Calculated properties

compound; symmetry; method; remark; formation energy [eV per atom]; lab value
PdS2SnTe; C2/m, #12; r2SCAN+rVV10; -; -0.40; -
Cl4P3SbZn4; Cm, #8; PET-OMAD-S+D3(BJ) (machine-learned potential); -; -0.62; -
V3Mo2Cr4; P-3m1; GGA-PBEsol; -; -0.06; -
Mo3S2Se6Sn; P3m1, #156; r2SCAN+D3(BJ); -; -0.57; -
AlLa2O6Sc; C2/m, #12; GGA-PBEsol; -; -3.49; -
AlAs6Ga4In; Pmm2, #25; DFT-LDA; doubtful: it includes the strain energy of another functional's geometry; -0.31; -
In2Ni3PtZr2; P-4m2, #115; LAK; doubtful: it includes the strain energy of another functional's geometry; -0.47; -
Fe2HfIn; P4/mmm, #123; GGA-PBEsol; -; -0.09; -
NbNi3; Pmmn, #59; AM05; -; -0.31; formation enthalpy -130 kJ/mol (give or take 0.049, by calorimetry)
Al2CrIr2NiTi2; P-4m2, #115; GGA-PBEsol; -; -0.74; -
S4SnW; P-6m2, #187; PET-OMAD-S (machine-learned potential); doubtful: it includes the strain energy of another functional's geometry; -0.43; -
CuHgScTe3; Cm, #8; r2SCAN+SOC; doubtful: it includes the strain energy of another functional's geometry; -0.57; -
Ni2Si2W; I4/mmm, #139; SevenNet-l3i5 (machine-learned potential); -; -0.16; -
CoNbPd2Si4; Pm, #6; PET-OMat-S (machine-learned potential); -; -0.41; -
CoPt4Ni8; C2/m; GGA-PBEsol; -; -0.06; -
AlCa6FeO2; Fm-3m, #225; GGA-PBEsol; -; -1.05; -
CMn6; P-31m, #162; MS-PBEl; -; 0.23; -
CoRh7; I4/mmm, #139; HSE; doubtful: it includes the strain energy of another functional's geometry; -0.09; -
Y4ScSb5; I4/m; r²SCAN; -; -1.34; -
MgK2SiSe4; I-42m; HSE; -; -1.01; -
Ge2S3Sn; Pmmn, #59; AM05; -; -0.32; -
FeIn2S4; I-4; optB86b-vdW; doubtful: it includes the strain energy of another functional's geometry; -0.54; -
Bi2O10Te3; C2/c, #15; rMS-RPBEl; doubtful: it includes the strain energy of another functional's geometry; -0.88; -
BaO6SnTi2; Cm, #8; GGA-PBEsol; doubtful: it relaxed to a cell whose proportions differ from the given one's by over 8%; -2.75; -